{"formula": "Al1 Ga1 In1 Sb3", "sg": "P3m1, No. 156", "xc": "DFT-PBEsol", "remark": "without LO-TO splitting", "highest optical phonon frequency at Γ [cm-1]": 313}
{"formula": "ScInO3", "sg": "C2/m", "case": "(100) surface, 5.8 Å film", "xc": "DFT-PBEsol", "theoretical VBM–CBM gap [eV]": 2.57}
{"formula": "(0001) hexagonal TaSi2 surface", "case": "d_slab = 8.7 Å", "xc": "DFT-PBE", "DOS within ~0.2 eV of EF [states/eV per atom]": 0.723}
{"formula": "Au", "sg": "Fm-3m", "xc": "DFT-PBEsol", "DOS within ~0.4 eV of EF [states/eV per atom]": 0.305}
{"formula": "(1 0 0) ordered Mg0.6Zn0.4O surface", "sg": "C2/m, No. 12", "case": "d_slab = 4.4 Å", "xc": "DFT-PBE", "theoretical VBM–CBM gap [eV]": 0.00}
{"formula": "(1 0 0) Bi3 Ga2 In1 surface", "sg": "I-4m2, No. 119", "case": "d_slab = 4.6 Å", "xc": "DFT-PBE", "E_vac − E_CBM [eV]": 3.83}
{"formula": "Bi2 Sb2 Se1 Te5", "sg": "P-1, No. 2", "case": "Mg_Bi, 1 out of 6", "xc": "DFT (LDA)", "remark": "doubtful", "energy of substitution [eV]": -0.93}
{"formula": "Hf1 S2 Se2 Sn1", "sg": "P2/m, No. 10", "xc": "PBE+D3(BJ)", "theoretical VBM–CBM gap [eV]": 0.00}
{"formula": "Hf1 N1 Zr1", "sg": "Pmn21, No. 31", "case": "neutral Hf_Zr, 24-atom simulation cell, with respect to the elemental phases", "xc": "DFT-r2SCAN", "ΔEf [eV]": 0.07}
{"formula": "ordered Mg0.5Zn0.5O", "case": "(001) film, ~9 Å thick ({100} of the parent cubic lattice)", "xc": "HSE06@PBE", "IP [eV]": 5.94}
{"formula": "Hg1 Mg6 Sn1", "sg": "P4/mmm, No. 123", "case": "neutral v_Sn, 32-atom simulation cell, with respect to the elemental phases", "xc": "PET-OMat-S (machine-learned potential)", "ΔEf [eV]": 1.29}
{"formula": "ordered IrIn1.25Ga0.75", "sg": "P-43m, No. 215", "case": "Cd_Ga, 1 out of 6", "xc": "PET-OMat-S (machine-learned potential)", "energy of substitution [eV]": 0.57}
{"formula": "corundum-type Ga2O3", "case": "Cd_Ga, Cd doping level: 25%", "xc": "DFT-r2SCAN", "total magnetization of the cell [μ_B]": 1, "largest atomic spin magnetic moment [μ_B]": 0.133}
{"formula": "ordered Hf0.5Ti0.5Ge", "sg": "P21/m, No. 11", "xc": "PET-OMAD-S (machine-learned potential)", "mean atomic volume [A^3/atom]": 16.8}
{"formula": "zinc-blende GaSb", "sg": "F-43m", "xc": "vdW-DF-cx", "bulk elastic modulus [GPa]": 49, "experiment": "bulk modulus 56 GPa (zincblende)"}
{"formula": "Ge1 Mo1 Si3 Ti1", "sg": "C2, No. 5", "xc": "PET-OMat-S (machine-learned potential)", "formation energy per atom [eV/atom]": -0.44}
{"formula": "(1 0 0) Al4 Cu1 Ir1 surface", "sg": "I422, No. 97", "case": "d_slab = 9.1 Å", "xc": "DFT (LDA)", "DOS within ~0.2 eV of EF [states/eV per atom]": 0.382}
{"formula": "CsCl-type RuSi", "sg": "Pm-3m", "xc": "SCAN", "remark": "doubtful", "DOS within ~0.2 eV of EF [states/eV per atom]": 0.106}
{"formula": "In1 Te1", "sg": "P63/mmc, No. 194", "xc": "PBE+D3(BJ)", "theoretical VBM–CBM gap [eV]": 0.24, "experiment": "In1 Te1 (P63/mmc): band gap 1.8 eV (film, 2 layers, scanning tunnelling spectroscopy)"}
{"formula": "Mo3 S4 Se2", "sg": "Cm, No. 8", "case": "sheet, 2 layers thick", "xc": "DFT (LDA)", "harmonic mean of the directional hole effective masses [m₀]": 0.927}
{"formula": "(11-20) As1 Ga1 In2 N2 surface", "sg": "P3m1, No. 156", "case": "d_slab = 3.6 Å", "xc": "DFT-PBEsol", "IP [eV]": 5.30}
{"formula": "(11-20) N1 Nb1 Ta1 surface", "sg": "P3m1, No. 156", "case": "d_slab = 7.8 Å", "xc": "DFT-PBEsol", "surface formation energy [J m⁻²]": 2.97}
{"formula": "(11-20) ordered Sn0.25Si0.25Ge0.5 surface", "sg": "R3m, No. 160", "case": "6.3 Å thick hydrogen-passivated film", "xc": "DFT-PBE", "IP [eV]": 4.74}
{"formula": "In1 N3 Sc1 Y1", "sg": "P3m1, No. 156", "case": "Ti_Sc, 1 out of 4", "xc": "DFT-r2SCAN", "lattice parameter a [angstrom]": 3.314, "length of lattice vector c [angstrom]": 8.022, "average distance from the dopant site to its 6 nearest neighbors [angstrom]": 2.223, "relative change in volume per atom [%]": -1.510}
{"formula": "rutile-type PdF2", "xc": "DFT-PBE", "theoretical VBM–CBM gap [eV]": 0.00}
{"formula": "chalcopyrite CuInTe2", "xc": "optB86b-vdW", "remark": "doubtful: it includes the strain energy of another functional's geometry", "formation energy per atom [eV/atom]": -0.21, "experiment": "formation enthalpy -107.1 kJ/mol"}
{"formula": "(1 1 0) zinc-blende InN surface", "case": "d_slab = 5.3 Å", "xc": "r2SCAN+D3(BJ)", "IP [eV]": 5.32}
{"formula": "(0 0 1) Tc surface", "sg": "Fm-3m, No. 225", "case": "d_slab = 15.5 Å", "xc": "DFT-PBE", "workfunction [eV]": 4.50, "experiment": "Tc (P63/mmc): work function 4.88 eV (polycrystal)"}
{"formula": "Ag2 In1 Sn1", "case": "(010) film, ~10 Å thick, indexed on the ordered crystal's axes, outermost In replaced by Sb", "xc": "DFT-PBEsol", "workfunction [eV]": 4.27}
{"formula": "ZnCdC2O6", "sg": "R-3", "xc": "PBE+D3(BJ)", "remark": "doubtful: it includes the strain energy of another functional's geometry", "formation energy referenced to the R-3c phases of CdCO3 and ZnCO3 [meV per atom]": -0.273}
{"formula": "Ge1 N4 O2 Si2 Ti1", "sg": "P1, No. 1", "xc": "DFT-PBE", "me* [m₀]": 1.99}
{"formula": "O3 Ta1 W1", "sg": "Cm, No. 8", "xc": "DFT (LDA)", "formation energy per atom [eV/atom]": -2.42}